DFT results

Within DFT (PBEsol), Si substituting for Bi in La3CoBi [R-3m] (1 in 7) is found to have a substitution energy of 1.4 eV.
monoclinic PbSr2Ba2GeS8 [Pm] was studied in SCAN+rVV10 (remark: doubtful: it includes the strain energy of another functional's geometry), where its energy of mixing from BaSrGeS4 and BaSrPbS4 in the P21/m structure equals 9.128 meV/atom.
ScNbO4 [C2/c] was studied in hybrid DFT (HSE06), where its volume equals 11 Å³/atom.
Within HSE06+D3(BJ), a calcium-for-tin substitution (Ca_Sn) (site 2 of 2) in rhombohedral SnS2 [R-3m] (1-in-12 replacement) (remark: doubtful: it includes the strain energy of another functional's geometry) is found to have a substitution energy of 0.3 eV.
Within TASK, orthorhombic CdCu2GeS2Se2 [Fmm2] is found to have a calculated band gap of 0.9 eV.
Within DFT (r2SCAN), monoclinic AlCuPt4Co2(0 1 0) [Cm] (5.4 Å thick) is found to have a magnetic moment of 0.6 μB/atom.
monoclinic Cd3Mg3SSe5 [Cm] was studied in DFT (PBEsol), where its bulk modulus equals 51 GPa.
Within BLYP, monoclinic Sc2Sr2O5 [C2/m] is found to have an electron effective mass of 0.96 m_e.
Within rVV10, an arsenic-for-sulfur substitution (As_S) (site 2 of 3) in orthorhombic VWS3Se [Imm2] (1-in-12 replacement) is found to have a density of states within about 0.4 eV of the Fermi level of 0.364 states/eV per atom, a spin polarisation near the Fermi level of -1.12 %, a net spin moment of the cell of 3.036 μB and a largest spin moment on one atom of 0.680 μB.
Within rev-vdW-DF2, tetragonal InHf5 [P4/mmm] is found to have a density of states within about 0.2 eV of the Fermi level of 1.172 states/eV per atom.
Within HSEsol, a niobium-for-titanium substitution (Nb_Ti) (7-fold site) in tetragonal Ti5Se4 [I4/m] (1-in-15 replacement) is found to have a density of states within about 0.4 eV of the Fermi level of 0.512 states/eV per atom.
Within DFT (r2SCAN), a neutral P-on-Ga antisite (site 1 of 5) in Ga5AlNP5 [Pm] (24-atom cell) is found to have a largest shift of a host atom of 0.246 Å.
Within hybrid DFT (HSE06), a (10-10)-oriented film of VTl2AgCl6 (thickness ≈ 12 Å, indices referred to the ordered cell, I substituted for the outermost Cl) (remark: doubtful) is found to have a calculated band gap of 2.1 eV.
monoclinic Zn2Cd2STe3 [Cm] was studied in PET-OMat-S (machine-learned potential), where its volume equals 30 Å³/atom.
A cadmium-for-thallium substitution (Cd_Tl) in monoclinic Tl2TeCl2Br4 [C2/m] (1-in-8 replacement) was studied in r2SCAN+rVV10, where its substitution energy equals 1.6 eV.
tetragonal Al3CuTi4 [P4/mmm] was studied in BEEF-vdW, where its density of states within about 0.4 eV of the Fermi level equals 0.921 states/eV per atom.
Within DFT (r2SCAN), N substituting for O (site 1 of 3) in PbSnO3 [C2/c] (1 in 24) is found to have a net spin moment of the cell of 1 μB and a largest spin moment on one atom of 0.629 μB.
monoclinic Cd2PbSeTe2(0 1 0) [Cm] (11.3 Å thick) was studied in HSE12s, where its electron affinity equals 3.4 eV.
A niobium-for-tantalum substitution (Nb_Ta) in tetragonal Au4Ta [I4/mmm] (1-in-5 replacement) was studied in r2SCAN+D3(BJ), where its substitution energy equals -0.2 eV.
monoclinic Al5Ga4Zn(1 1 0) [P2/m] (4.1 Å thick) was studied in hybrid DFT (HSE06), where its calculated band gap equals 0.0 eV.
orthorhombic AuZr2C(0 0 1) [Cmcm] (4.7 Å thick) was studied in hybrid DFT (HSE06), where its calculated band gap equals 0.0 eV.
Within DFT (PBEsol), a (1 0 1)-oriented surface of VO2(R) (11.9 Å thick) is found to have a surface energy of 1.0 J/m2.
An arsenic-for-selenium substitution (As_Se) in monoclinic Mg6S5Se [C2/m] (1-in-6 replacement) was studied in HISS, where its net spin moment of the cell equals 1 μB and its largest spin moment on one atom equals 0.462 μB.
Experiment gives undoped BaSi2 (Pnma) a band gap of 1.24 eV (diffuse reflectance). Bi substituting for Si in BaSi2 [P4332] (1 in 32) was studied in SOGGA11-X (remark: doubtful), where its calculated widest gap near the Fermi level equals 1.298 eV and its calculated gap between filled and empty levels equals 1.298 eV.
The (001) surface of NiCu2Sn4 [C2/m] (10.3 Å film) was studied in HSEsol, where its density of states within about 0.2 eV of the Fermi level equals 0.301 states/eV per atom.
Within HSE06+D3(BJ), a germanium-for-oxygen substitution (Ge_O) (site 5 of 5) in beta-V2O5 [P2_1/m] (1-in-20 replacement) (remark: doubtful: it includes the strain energy of another functional's geometry) is found to have a substitution energy of 1.9 eV.
orthorhombic Sr2BaO3(1 0 0) [Immm] (5.5 Å thick) was studied in DFT (PBEsol), where its calculated smallest direct gap equals 1.042 eV.
Within DFT (r2SCAN), trigonal Zr6CO2(10-10) [P-31m] (9.7 Å thick) is found to have a density of states within about 0.2 eV of the Fermi level of 0.794 states/eV per atom.
tetragonal VCs2F4(0 0 1) [I4/mmm] (21.9 Å thick) was studied in DFT (PBEsol) (remark: not the ground state; doubtful: the k-mesh, or the interpolation on it, may be too coarse), where its magnetic moment equals 0.4 μB/atom.
Within PET-OMat-S (machine-learned potential), a neutral zirconium monovacancy (V_Zr) (8-fold site) in hexagonal Sn3Zr5N [P6_3/mcm] (36-atom supercell, elemental reference states) is found to have a formation energy of 1.6 eV.
Within DFT (PBEsol), monoclinic PuK2Cl6(0 0 1) [C2/m] (12.0 Å thick) is found to have a mean distance to the nearest neighbour of 2.685 Å and a shortest distance between two atoms of 2.545 Å.
Within r2SCAN+SOC, orthorhombic RhTiSi(1 0 0) [Pnma] (12.4 Å thick) is found to have a density of states within about 0.2 eV of the Fermi level of 0.676 states/eV per atom.